MACE-MPA-0 (machine-learned potential) run on Sc2GaAlO6 [P-6m2] finished: polycrystalline shear modulus in the Voigt-Reuss-Hill approximation = 88.96 GPa, Young's modulus (Voigt–Reuss–Hill average) = 228.4 GPa, C11 = 290.6 GPa, C12 = 135.5 GPa, C13 = 125.6 GPa, C33 = 241.0 GPa
rev-vdW-DF2 run on CdSe [Cmcm] finished: volume per atom = 25.1 Å³/atom [experiment: CdSe (P63mc): volume = 28.05 Å³/atom (diffraction)]
GGA-PBEsol run on TiNb5W2C4 [Pm], uniaxial [001] strain of +1.6% finished: volume per atom = 13.3 Å³/atom
RPBE run on MgMnO3 [I4/mcm] (remark: doubtful) finished: hole effective mass (harmonic mean over directions) = 2.444 m_0
GGA-PBEsol run on epsilon-Cu3Sn [Pmmn] finished: bulk modulus B = 129 GPa [experiment: bulk modulus = 113.8 GPa (ultrasonic pulse-echo)]
SCAN run on Hf2MoN3 [Immm], at p = 12 GPa finished: electronic density of states near the Fermi level (within about 0.2 eV) = 0.332 states/eV per atom
DFT-LDA run on MnNiP [P-62m], +1.6% (0001) biaxial strain finished: net spin moment = 0.84 Bohr magnetons per atom
GGA-PBEsol run on AuGaS2 [R-3m] finished: hole effective mass (harmonic mean over directions) = 0.532 m_0
HSE06@PBE run on ordered Ge0.5Sn0.5O [P4/nmm] finished: calculated energy band gap = 0.95 eV
HSE06@PBE run on Sn2NBr, atomically thin sheet, uniaxially strained in-plane by +1.6%, normal to a shortest lattice vector finished: IP = 5.69 eV
RPBE run on C3Si [P-4m2], (001) biaxial strain, ε_∥ = +2%, ε_⊥ = 0 finished: lowest Γ-point phonon frequency excluding acoustic modes (imaginary reported as negative) = 470.4 cm-1, direction-averaged optical dielectric constant = 7.239
GGA-PBEsol run on Ba3Pb3V4S16 [C2/m] (remark: doubtful) finished: hole effective mass (harmonic mean over directions) = 1.471 m_0
DFT-LDA run on ordered CdTe0.75S0.25 [Cm] (remark: doubtful: the gap is so narrow that the bands may be inverted) finished: hole effective mass (harmonic mean over directions) = 0.126 m_0
GGA-PBE run on ordered Sn0.1Ge0.7Si0.2 [R3m], +0.75% (0001) biaxial strain finished: out-of-plane strain ε_⊥ for the (0001) orientation = -0.303 %
GGA-PBEsol run on BAl7N8 [Cm] finished: calculated min. direct gap = 3.974 eV
GGA-PBEsol run on Sc2TiSiO7 [Cm], -0.5% uniaxial strain along [100] finished: volume per atom = 12.2 Å³/atom
DFT-LDA run on Co3Pt3Al2 [Fmmm], magnetic ordering: ferromagnetic finished: calculated energy band gap = 0.00 eV
MACE-MPA-0 (machine-learned potential) run on 6H-silicon carbide [P63mc] finished: formation energy per atom = -0.28 eV per atom [experiment: formation enthalpy = -65.2 kJ/mol (6H, 298 K)]
GGA-PBE run on HfWO5 [Pmn21], (010) biaxial strain, ε_∥ = +2%, ε_⊥ = 0 finished: calculated energy band gap = 0.90 eV
GGA-PBEsol run on cobalt [Fm-3m] finished: a-axis length = 3.476 angstrom, theoretical density = 9.323 g/cm3, mean distance to the closest neighbouring atom = 2.458 angstrom, shortest bond length from Co to its first coordination sphere = 2.458 angstrom, maximum distance from Co to its first-shell neighbors = 2.458 angstrom [experiment: a = 3.544 Å (γ (β), face-centered cubic), density = 8.8 g/cm³ (fcc, 298 K)]
DFT-LDA run on ordered ZrS1.5Se0.5, atomically thin sheet finished: IP = 6.88 eV
Stillinger-Weber (force field) run on ordered Cd0.6Hg0.4Te [R3m], +2% (100) biaxial strain finished: volume per atom = 34.7 Å³/atom
r²SCAN run on AgCuAl3 [Cm], +2.4% uniaxial strain along [100] finished: electronic density of states near the Fermi level (within about 0.2 eV) = 0.310 states/eV per atom, strain energy per atom = 2.186 meV per atom, uniaxial tensile stress (negative in compression) = 1.386 GPa
DFT-LDA run on I-AuBr [I41/amd], +2% biaxial strain in the (110) plane (remark: doubtful: it relaxed to a cell whose proportions differ from the given one's by over 8%) finished: strain energy per atom = 1.570 meV per atom, direction-averaged in-plane stress σ_ip (positive for tension) = 0.499 GPa
DFT-LDA run on cubic dititanium carbide finished: electronic density of states near the Fermi level (within about 0.4 eV) = 0.536 states/eV per atom
WC run on ordered Cd0.5Zn0.5O [P-4m2], shear strain of +1.5% between the [110] and [001] directions (remark: without LO-TO splitting) finished: maximum zone-center phonon frequency (no LO-TO splitting) = 511 cm-1
DFT-LDA run on VW2CN2 [P3m1] finished: electronic density of states near the Fermi level (within about 0.2 eV) = 0.336 states/eV per atom
DFT-LDA run on ordered Sn0.125Si0.875 [P-43m], uniaxial [110] strain of +1.5% finished: strain energy per atom = 2.125 meV per atom, uniaxial tensile stress (negative in compression) = 2.146 GPa
MACE-MPA-0 (machine-learned potential) run on FeNiS4 [P2/m], uniaxial [100] strain of -0.5% finished: strain energy per atom = 0.184 meV per atom, uniaxial tensile stress (negative in compression) = -0.832 GPa
rSCAN run on FeCoCu [P3m1] finished: electronic density of states near the Fermi level (within about 0.2 eV) = 1.009 states/eV per atom, mean Fermi velocity ⟨v_F⟩ = 2.709 10⁵ m/s, spin polarization near E_F = -72.93 %, maximum site-projected spin moment = 2.712 Bohr magnetons
GGA-PBE run on ScPS4 [I-4] finished: formation energy per atom = -0.79 eV per atom
r²SCAN run on rutile-type silica (remark: doubtful: it includes the strain energy of another functional's geometry) finished: structural energy difference relative to the P3221 form = 132.5 meV per atom